Computed values

PBE run on quaternary Heusler CoFeVSi finished: atomic volume = 11 Å3/atom
r2SCAN run on MnFe2Co (space group P4mm) finished: atomic volume = 12 Å3/atom
PBEsol run on MnYSi (space group P4/nmm) finished: atomic volume = 18 Å3/atom
PBE run on ordered Mg₀.₈₇₅Zn₀.₁₂₅ (space group P6̄m2) finished: atomic volume = 22 Å3/atom
GFN1-xTB (tight binding) run on ordered In₀.₁Ga₀.₁Al₀.₈P (space group Pm) finished: atomic volume = 22 Å3/atom
PBEsol run on NiTeSe (space group P3m1) finished: atomic volume = 19 Å3/atom
PET-MAD-S 1.6 (machine-learned potential) run on AgTi₂ (space group I4/mmm) finished: atomic volume = 17 Å3/atom
r2SCAN run on GeCSi₁₀ (space group Cm) finished: atomic volume = 19 Å3/atom
PBE run on ordered SiSe₁.₅S₀.₅ (space group C2) finished: atomic volume = 26 Å3/atom
PBEsol run on BaPtZnGa (space group R3m) finished: atomic volume = 24 Å3/atom
PBEsol run on ordered Al₀.₂₅In₀.₇₅Sb (space group Pm3̄m) finished: atomic volume = 26 Å3/atom
LDA run on CaF2-type NiSi₂ finished: atomic volume = 13 Å3/atom; vs experiment: volume = 13.17 Å³/atom (diffraction)
MACE-MPA-0 (machine-learned potential) run on Si3Ge (space group P-4m2) finished: atomic volume = 21 Å3/atom
LDA run on Nb finished: atomic volume = 17 Å3/atom; vs experiment: volume = 17.98 Å³/atom (diffraction)
PBEsol run on MoTi₃N₂ (space group Imm2) finished: atomic volume = 12 Å3/atom
GFN1-xTB (tight binding) run on zinc-blende AlP (space group F4̄3m) finished: atomic volume = 21 Å3/atom
PBEsol run on WTaO₄ (space group Cmmm) finished: atomic volume = 11 Å3/atom
SevenNet-0+D3(BJ) (machine-learned potential) run on zircon-type ScAsO₄ finished: atomic volume = 12 Å3/atom
MACE-MPA-0+D3(BJ) (machine-learned potential) run on MnSrO₃ (space group P6₃/mmc) (remark: not the ground state) finished: atomic volume = 13 Å3/atom
PET-OMAD-S (machine-learned potential) run on Nb6BC3 (space group Amm2) finished: atomic volume = 12 Å3/atom
r2SCAN run on Mn3Pd3SiGe2 (space group P-62m) finished: atomic volume = 15 Å3/atom
PBEsol run on ordered Co₂Hf₀.₅Zr₀.₅Si₀.₅Ge₁.₅ (space group Amm2) finished: atomic volume = 14 Å3/atom
SevenNet-l3i5 (machine-learned potential) run on NbTiO₄ (space group Cmmm) finished: atomic volume = 11 Å3/atom
PBE run on GeSi₅ (space group C2/m) finished: atomic volume = 21 Å3/atom